We ran LDA on SnZrSr2O6 [#123] (at a pressure of 9 GPa) and found that its theoretical smallest direct gap is 3.108 eV.
When SnHf2SiO8 [#119] ((001) biaxial strain, ε = -3%) is calculated with HSE06@PBE, the theoretical smallest direct gap is 5.248 eV.
We ran PBEsol0 on HfZrO4 [P21/m] and found that its theoretical smallest direct gap is 6.688 eV.
When SrKCO3F [#187] ((0001) biaxial strain, ε = +2%) is calculated with HSE06@PBE, the theoretical smallest direct gap is 5.752 eV. When unstrained SrKCO3F (P-6m2) is measured, the optical gap is 6.36 eV (single crystal, UV transmission cut-off wavelength).
When SnSiO4 [F222] (-3% biaxial strain in the (001) plane, other dimensions held) is calculated with HSE06@PBE, the theoretical smallest direct gap is 4.221 eV.
When Hf2SnGeO8 [P2/m] is calculated with PBEsol, the theoretical smallest direct gap is 1.942 eV.
We ran PBEsol0 on Ga3In2P5 [#160] and found that its theoretical smallest direct gap is 2.279 eV. Experiment gives Ga0.6In0.4P (alloy, F-43m) a band gap of 1.85 eV (approximate; 30-35 nm film made by In ion implantation of GaP(111) and annealing).
When AgCoO2 (silver cobalt oxide) [#166] (+0.75% [0001] uniaxial strain) is calculated with HSE06, the theoretical smallest direct gap is 3.371 eV.
We ran PBE on Sn4STe3 [#6] (remark: doubtful: the gap is so narrow that the bands may be crossed or inverted) and found that its theoretical smallest direct gap is 0.049 eV.
When SiGe [#44] ((010) biaxial strain, ε = +1%) is calculated with HSE06, the theoretical smallest direct gap is 1.052 eV.
We ran HSE06@PBE on brownmillerite barium indate (ε = -2.25% along [100], all other strain components zero) and found that its theoretical smallest direct gap is 2.371 eV. In the lab, Ba2In2O5 (Ima2) shows an optical gap of 2.94 eV (at an unstated temperature, by diffuse reflectance spectroscopy, on a polycrystal).
When BiTlCs2Br6 [#225] ((001) biaxial strain, ε = -0.8%) is calculated with HSE06@PBE, the theoretical smallest direct gap is 2.138 eV.